DFT results

CaNiCuP2 (P4/nmm); linear response in r²SCAN; e-ph coupling parameter λ from the r²SCAN meta-GGA: 0.29
NaBaBr3(011) (Cmcm); DFT (r2SCAN) (remark: perhaps lowered by a distortion); surface energy: 0.23 J/m²
Li3Nd2BiTe2O12 (I41/acd); DFT (r2SCAN); enthalpy of formation: -2.19 eV atom⁻¹
CaAuTiNbO6 (R3); Meep, on r²SCAN with the gap of HSE06; flat-lens zone efficiency at λ = 633 nm: 58 %
platinum diselenide (PtSe2) (R-3m); DFT (r2SCAN); ε_∞ (r2SCAN): 11.80
GdFe3O6 (P2_1/c); HSE06, on the structure from r²SCAN, of the electrons alone, at long wavelengths; n (HSE06): 2.293; HSE06-calculated refractive-index anisotropy Δn: 0.057
Se2S (C2); derived from AMSET without the carriers' screening of phonons (r²SCAN's bands fitted to HSE06's, with spin-orbit coupling), and from the phonons' Boltzmann equation (r²SCAN+rVV10); peak n-type ZT at 900 K with the lattice thermal conductivity scaled from 300 K: 0.85
Cu3AsS4 (Pmn21); hybrid DFT (HSE06); calculated band-gap energy: 0.94 eV [experiment: band gap 1.28 eV (powder, diffuse reflectance absorption edge)]
Mn3Al (Pm-3m); DFT (r2SCAN); K_0: 74 GPa
KTl2LaS3 (P21/m); r²SCAN+rVV10; net magnetic moment μ: 0.00 μ_B/atom
Ta3WOs (I4mm), (103) surface; DFT (r2SCAN); surface energy: 3.31 J/m²
LaAgOTe (R-3m); DFT (r2SCAN); enthalpy of formation: -1.99 eV atom⁻¹
Zr2RhIrGeTe (Pmm2), (201) surface; DFT (r2SCAN) (remark: may be polar); surface energy: 1.67 J/m²
KCdP3 (P2_12_12_1); DFT (r2SCAN); K_0: 42 GPa
Tl2PbZrSe4 (I-42m); r²SCAN+rVV10; mean atomic volume: 29.9 Å^3/atom [experiment: Tl2PbZrSe4 (C2/c): volume 27.93 Å³/atom (296 K, diffraction)]
Pd8SiS (P-4); DFT (r2SCAN); net magnetic moment μ: 0.00 μ_B/atom